{"compound": "Ba2Mg2Sb3", "space_group": "C2/m", "system": "+1% [001] uniaxial strain", "method": "HSE", "unit cell dimension a [angstrom]": 18.24, "lattice parameter b [angstrom]": 4.818, "c lattice constant [angstrom]": 13.64, "density [g/cc]": 4.738, "average nearest-neighbor distance ⟨d_NN⟩ [angstrom]": 3.055, "shortest Mg–neighbor distance in the first coordination shell [angstrom]": 2.828}
{"compound": "PuOs2Ge2", "space_group": "I4/mmm", "method": "GGA-PBEsol", "unit cell dimension a [angstrom]": 4.146, "c lattice constant [angstrom]": 10.12, "density [g/cc]": 14.69, "average nearest-neighbor distance ⟨d_NN⟩ [angstrom]": 2.590}
{"compound": "Mg3Y4Ag", "space_group": "P4/mmm", "method": "r²SCAN", "unit cell dimension a [angstrom]": 3.756, "c lattice constant [angstrom]": 15.09, "density [g/cc]": 4.186, "average nearest-neighbor distance ⟨d_NN⟩ [angstrom]": 3.234, "shortest Ag–neighbor distance in the first coordination shell [angstrom]": 3.172, "longest center-to-vertex distance in the Ag coordination polyhedron [angstrom]": 3.172}
{"compound": "Y3Pd2Zn4", "space_group": "C2/m", "method": "r²SCAN", "unit cell dimension a [angstrom]": 10.58, "lattice parameter b [angstrom]": 4.391, "c lattice constant [angstrom]": 8.410, "density [g/cc]": 6.877, "average nearest-neighbor distance ⟨d_NN⟩ [angstrom]": 2.690, "interaxial angle β in the conventional cell [deg]": 113.7}
{"compound": "CrB-type ScSi", "space_group": "Cmcm", "system": "biaxial ε_∥ = +1%, (100) plane", "method": "r²SCAN", "unit cell dimension a [angstrom]": 3.975, "lattice parameter b [angstrom]": 10.00, "c lattice constant [angstrom]": 3.698, "density [g/cc]": 3.300, "average nearest-neighbor distance ⟨d_NN⟩ [angstrom]": 2.613, "shortest Sc–neighbor distance in the first coordination shell [angstrom]": 2.779, "experiment": "ScSi (Cmcm): a = 3.988, b = 9.882, c = 3.659 Å (powder, experimental cell quoted from ICSD 42946, on the paper's own axes); unstrained ScSi (Cmcm): density 3.363 g/cm³ (X-ray)"}
{"compound": "Pd5AuBi4", "space_group": "Immm", "method": "r²SCAN", "unit cell dimension a [angstrom]": 3.899, "lattice parameter b [angstrom]": 8.723, "c lattice constant [angstrom]": 12.55, "density [g/cc]": 12.18, "average nearest-neighbor distance ⟨d_NN⟩ [angstrom]": 2.805, "shortest Pd–neighbor distance in the first coordination shell [angstrom]": 2.749}
{"compound": "CBrAs", "space_group": "R3m", "system": "-1.5% biaxial strain in the (0001) plane", "method": "HSE06+D3", "unit cell dimension a [angstrom]": 6.880, "c lattice constant [angstrom]": 7.200, "density [g/cc]": 2.816, "average nearest-neighbor distance ⟨d_NN⟩ [angstrom]": 1.698, "shortest As–neighbor distance in the first coordination shell [angstrom]": 1.656, "longest center-to-vertex distance in the As coordination polyhedron [angstrom]": 1.656}
{"compound": "Co4PtPdNi2", "space_group": "Cmmm", "system": "at a pressure of 10 GPa", "method": "GGA-PBEsol", "unit cell dimension a [angstrom]": 5.064, "lattice parameter b [angstrom]": 10.04, "c lattice constant [angstrom]": 3.531, "density [g/cc]": 12.11, "average nearest-neighbor distance ⟨d_NN⟩ [angstrom]": 2.396, "⟨d_NN⟩ (Co site, 12-fold coordination) [angstrom]": 2.514}
{"compound": "β-FeSi2", "system": "biaxial ε_∥ = -2%, (010) plane", "method": "HSE", "unit cell dimension a [angstrom]": 9.582, "lattice parameter b [angstrom]": 7.733, "c lattice constant [angstrom]": 7.573, "density [g/cc]": 5.303, "average nearest-neighbor distance ⟨d_NN⟩ [angstrom]": 2.276, "shortest Fe–neighbor distance in the first coordination shell [angstrom]": 2.274, "experiment": "FeSi2 (Cmce): a = 9.879, b = 7.799, c = 7.839 Å (on the paper's own axes); unstrained FeSi2 (Cmce): density 4.93 g/cm³ (298 K, pycnometric)"}
{"compound": "Na2PtC6N6", "space_group": "P-31m", "method": "HSE", "unit cell dimension a [angstrom]": 6.691, "c lattice constant [angstrom]": 6.728, "density [g/cc]": 2.528, "average nearest-neighbor distance ⟨d_NN⟩ [angstrom]": 1.398, "shortest C–neighbor distance in the first coordination shell [angstrom]": 1.155, "longest center-to-vertex distance in the C coordination polyhedron [angstrom]": 1.155}
{"compound": "Zr3Co2Cu", "space_group": "P4/mmm", "system": "+1% biaxial strain in the (001) plane", "method": "r²SCAN", "unit cell dimension a [angstrom]": 3.232, "c lattice constant [angstrom]": 9.437, "density [g/cc]": 7.668, "average nearest-neighbor distance ⟨d_NN⟩ [angstrom]": 2.763, "shortest Co–neighbor distance in the first coordination shell [angstrom]": 2.749, "longest center-to-vertex distance in the Co coordination polyhedron [angstrom]": 3.232}
{"compound": "CdPbSeTe", "space_group": "P4/nmm", "system": "at 1 GPa", "method": "r²SCAN", "unit cell dimension a [angstrom]": 4.432, "c lattice constant [angstrom]": 11.81, "density [g/cc]": 7.533, "average nearest-neighbor distance ⟨d_NN⟩ [angstrom]": 2.774, "shortest Se–neighbor distance in the first coordination shell [angstrom]": 2.649, "longest center-to-vertex distance in the Se coordination polyhedron [angstrom]": 3.134}
{"compound": "Ca3MoO6", "space_group": "C2/m", "method": "HSE", "unit cell dimension a [angstrom]": 9.706, "lattice parameter b [angstrom]": 5.712, "c lattice constant [angstrom]": 5.653, "density [g/cc]": 3.969, "average nearest-neighbor distance ⟨d_NN⟩ [angstrom]": 2.029, "interaxial angle β in the conventional cell [deg]": 123.5}
{"compound": "C5H6N2O5", "space_group": "P-1", "system": "at a pressure of 2 GPa", "method": "HSE06+D3", "unit cell dimension a [angstrom]": 5.704, "lattice parameter b [angstrom]": 6.440, "c lattice constant [angstrom]": 9.064, "density [g/cc]": 1.936, "average nearest-neighbor distance ⟨d_NN⟩ [angstrom]": 1.115, "shortest C–neighbor distance in the first coordination shell [angstrom]": 1.077, "experiment": "C5H6N2O5 (P-1): a = 5.899, b = 6.929, c = 9.592 Å (single crystal, 298 K, single-crystal X-ray diffraction, on the paper's own axes)"}
{"compound": "SnO", "system": "ultrathin sheet", "method": "GGA-PBEsol", "unit cell dimension a [angstrom]": 3.782, "average nearest-neighbor distance ⟨d_NN⟩ [angstrom]": 2.228, "thickness d from the bottommost to the topmost atom [angstrom]": 2.355}
{"compound": "Hf4N", "space_group": "Cmce", "method": "r²SCAN", "unit cell dimension a [angstrom]": 6.368, "lattice parameter b [angstrom]": 11.24, "c lattice constant [angstrom]": 5.142, "density [g/cc]": 13.13, "average nearest-neighbor distance ⟨d_NN⟩ [angstrom]": 2.217, "shortest N–neighbor distance in the first coordination shell [angstrom]": 2.212}
{"compound": "tetragonal W5Si3", "system": "biaxial ε_∥ = -0.8%, (110) plane", "method": "r²SCAN", "unit cell dimension a [angstrom]": 9.613, "c lattice constant [angstrom]": 4.895, "density [g/cc]": 14.74, "average nearest-neighbor distance ⟨d_NN⟩ [angstrom]": 2.502, "shortest W–neighbor distance in the first coordination shell [angstrom]": 2.447, "longest center-to-vertex distance in the W coordination polyhedron [angstrom]": 3.230, "experiment": "unstrained W5Si3 (W5Si3-type, D8m, I4/mcm): density 14.56 g/cm³ (X-ray); unstrained W5Si3 (tetragonal, I4/mcm): a = 9.601 Å"}
{"compound": "CoAgAl2", "space_group": "Fm-3m", "system": "at a pressure of 7.5 GPa", "method": "r²SCAN", "unit cell dimension a [angstrom]": 5.921, "density [g/cc]": 7.063, "average nearest-neighbor distance ⟨d_NN⟩ [angstrom]": 2.564, "shortest Al–neighbor distance in the first coordination shell [angstrom]": 2.564, "longest center-to-vertex distance in the Al coordination polyhedron [angstrom]": 2.564, "ΔV/V_0 [%]": -4.418}
{"compound": "Ga5Al2Sb7", "space_group": "I-4m2", "system": "-1.2% [001] uniaxial strain", "method": "HSE", "unit cell dimension a [angstrom]": 4.366, "c lattice constant [angstrom]": 42.43, "density [g/cc]": 5.153, "average nearest-neighbor distance ⟨d_NN⟩ [angstrom]": 2.657, "shortest Sb–neighbor distance in the first coordination shell [angstrom]": 2.654, "longest center-to-vertex distance in the Sb coordination polyhedron [angstrom]": 2.664}
{"compound": "Sc2Se2Te", "space_group": "Immm", "system": "biaxial ε_∥ = -0.5%, (001) plane", "method": "HSE", "unit cell dimension a [angstrom]": 3.950, "lattice parameter b [angstrom]": 5.339, "c lattice constant [angstrom]": 12.71, "density [g/cc]": 4.650, "average nearest-neighbor distance ⟨d_NN⟩ [angstrom]": 2.728, "shortest Te–neighbor distance in the first coordination shell [angstrom]": 2.900}
{"compound": "Na4GaCl5", "space_group": "C2/m", "system": "-1% biaxial strain in the (001) plane", "method": "HSE", "unit cell dimension a [angstrom]": 13.39, "lattice parameter b [angstrom]": 4.000, "c lattice constant [angstrom]": 10.07, "density [g/cc]": 2.398, "average nearest-neighbor distance ⟨d_NN⟩ [angstrom]": 2.823, "shortest Cl–neighbor distance in the first coordination shell [angstrom]": 2.785}
{"compound": "In5P4Sb", "space_group": "I-4m2", "system": "+1.5% [001] uniaxial strain", "method": "r²SCAN", "unit cell dimension a [angstrom]": 4.248, "c lattice constant [angstrom]": 30.57, "density [g/cc]": 4.934, "average nearest-neighbor distance ⟨d_NN⟩ [angstrom]": 2.599, "shortest Sb–neighbor distance in the first coordination shell [angstrom]": 2.775, "longest center-to-vertex distance in the Sb coordination polyhedron [angstrom]": 2.775}
{"compound": "Sb2OS2", "space_group": "C2/m", "method": "HSE06+D3", "unit cell dimension a [angstrom]": 10.99, "lattice parameter b [angstrom]": 4.021, "c lattice constant [angstrom]": 10.14, "density [g/cc]": 4.915, "average nearest-neighbor distance ⟨d_NN⟩ [angstrom]": 2.275, "interaxial angle β in the conventional cell [deg]": 102.7, "experiment": "density 4.68 g/cm³ (kermesite)"}
{"compound": "Sn4CdSe2Te3", "space_group": "R3m", "method": "r²SCAN", "unit cell dimension a [angstrom]": 4.372, "c lattice constant [angstrom]": 53.50, "density [g/cc]": 6.344, "average nearest-neighbor distance ⟨d_NN⟩ [angstrom]": 3.012}